Simulation summary

| Formula | Space group | Case | lab value | Theory | Remark | Result |
|---|---|---|---|---|---|---|
| monoclinic ScInCd₂Al₂O₈ | Pm, #6 | - | - | PBE | - | mixing energy relative to ScCdAlO₄ and InCdAlO₄ in the R3m structure 11.33 meV atom⁻¹ |
| InAl3C3 | P-6m2 | Tl substituting for In, 1 in 4 | - | PBE | - | N(E) within ~0.4 eV of E_F 0.258 states/eV per atom |
| CoFe | Cmme | (010) surface, 7.9 Å film | - | PBEsol | - | magnetic moment 2.2 μB/atom |
| Fe2CoNi | P4/mmm | Li substituting for Ni, 25% Li | - | PW91 | - | N(E) within ~0.4 eV of E_F 0.942 states/eV per atom; electron spin polarization in an energy window around E_F -68.26 %; total spin moment per cell 30.51 μ_B; largest on-site spin moment 2.648 μ_B |
| trigonal NbW₃S₄Se₄ | P3m1, #156 | neutral Nb antisite on the W site (Nb_W) (site 2 of 3), 36-atom simulation cell | - | PBE+D3(BJ) | doubtful | N(E) within ~0.4 eV of E_F 0.298 states/eV per atom |
| CdI2-type FeBr₂ | - | - | saturation moment per atom 1.416 μB (in a saturating field, 4.2 K, magnetization above the metamagnetic transition at 3.15 T) | RPBE | - | magnetic moment 1.3 μB/atom |
| triclinic MgAl₄ | P1̄, #2 | - | - | EAM (force field) | doubtful | lowest q = 0 optical phonon frequency ν_opt (minus sign if imaginary) 119.4 cm-1 |
| CuAl | - | film, in (110) orientation,, ~10 Å thick, outermost Al replaced by Bi | - | PBEsol | - | work function Φ 3.4 eV |
| CsCl-type CsAu | Pm3̄m, #221 | (110)-oriented surface, 6.2 Å thick film | CsAu (Pm-3m): electron affinity 1.5 eV | PBE | - | E_vac − E_CBM 2.0 eV |
| tetragonal CuO | P4₂/mmc, #131 | (101)-oriented surface, 10.3 Å thick film | - | PBE | - | surface energy σ 0.6 J m-2 |
| α-SnO | P4/nmm, #129 | neutral vacancy on the O sublattice (V_O), 32-atom simulation cell | - | PBE+D3 | - | N(E) within ~0.4 eV of E_F 0.047 states/eV per atom |
| monoclinic Hf₅VC₂N₄ | Cm, #8 | Ta atom occupying a Hf lattice site (Ta_Hf) (site 3 of 5), site fraction 1/15 | - | PBEsol | doubtful | substitution energy 1.6 eV |